According to DFT (r2SCAN), ordered Na0.5Li0.5Cl (P4/mmm) has an average volume per atom of 19.5 Å³ per atom.

According to DFT (r2SCAN), alpha-Ti (P63/mmc) (-0.8% biaxial strain in the (0001) plane) has an average volume per atom of 17.1 Å³ per atom. Measurements on unstrained Ti (P63/mmc) find a volume of 17.66 Å³/atom (diffraction).

According to DFT-PBE, Ir2N (Fm-3m) has an average volume per atom of 12.9 Å³ per atom.

According to DFT-PBEsol, AlSb (F-43m) (+3% biaxial strain in the (110) plane) has an average volume per atom of 30.4 Å³ per atom. As measured, unstrained AlSb (F-43m) has a volume of 28.86 Å³/atom (diffraction).

At the PET-OMAD-S (machine-learned potential) level, rocksalt BaSe (under 2 GPa pressure) shows an average volume per atom of 33.7 Å³ per atom. Experiment gives BaSe (Fm-3m) at ambient pressure a volume of 35.94 Å³/atom (diffraction).

At the PET-OMat-S (machine-learned potential) level, Ni2LaB2C (I4/mmm) shows an average volume per atom of 11.7 Å³ per atom.

At the DFT-PBE level, NiAs-type SnCu (P63/mmc) (-1.2% biaxial strain in the (0001) plane) shows an average volume per atom of 19.5 Å³ per atom. As measured, unstrained SnCu (P63/mmc) has a volume of 19.33 Å³/atom (diffraction).

At the DFT (r2SCAN) level, In2Au (Fm-3m) (+1.6% biaxial strain parallel to (001)) shows an average volume per atom of 24.0 Å³ per atom. Measurements on unstrained In2Au (Fm-3m) find a volume of 22.91 Å³/atom (diffraction).

According to DFT-PBEsol, Hg3Sr2Ba (P-3m1) has an average volume per atom of 31.5 Å³ per atom.

According to PBE+D3, MgZn2Te3 (I-4m2) has an average volume per atom of 30.5 Å³ per atom.

According to DFT (r2SCAN), L12 YPt3 (Pm-3m) has an average volume per atom of 17.2 Å³ per atom. Measurements on YPt3 (Pm-3m) find a volume of 16.84 Å³/atom (diffraction).

According to PET-OMAD-S (machine-learned potential), periclase (MgO) (+1% biaxial strain parallel to (111)) has an average volume per atom of 9.5 Å³ per atom. Experimentally, unstrained MgO (Fm-3m) has a volume of 9.34 Å³/atom (diffraction).

At the DFT-PBE level, cubic perovskite CaCsBr3 shows an average volume per atom of 38.5 Å³ per atom.

At the PW91 level, IrSn2 (Fm-3m) shows an average volume per atom of 22.3 Å³ per atom. Measurements on IrSn2 (Fm-3m) find a volume of 21.22 Å³/atom (diffraction).

At the DFT-PBEsol level, ordered NaI0.5Cl0.5 (P4/mmm) shows an average volume per atom of 28.2 Å³ per atom.

According to PBE+D3(BJ), ordered Ga0.5Al0.5As (R-3m) has an average volume per atom of 18.6 Å³ per atom.

At the DFT-PBEsol level, HfTiGe2 (P4/mmm) shows an average volume per atom of 18.2 Å³ per atom.

At the DFT (r2SCAN) level, Ta2HfC3 (P-3m1) shows an average volume per atom of 11.5 Å³ per atom.

At the DFT (r2SCAN) level, YLiGe (P63mc) shows an average volume per atom of 20.0 Å³ per atom.

According to DFT-PBEsol, cubic FeVSb has an average volume per atom of 15.6 Å³ per atom.

According to DFT (r2SCAN), wurtzite BeS (P63mc) has an average volume per atom of 14.5 Å³ per atom.

According to DFT-PBE, HgTe (F-43m) has an average volume per atom of 37.0 Å³ per atom. In the lab, it shows a volume of 33.85 Å³/atom (diffraction).

At the DFT (r2SCAN) level, AgCu3Br4 (Pm-3m) shows an average volume per atom of 20.6 Å³ per atom.

According to DFT-PBEsol, AlCuRu (I4mm) has an average volume per atom of 12.8 Å³ per atom.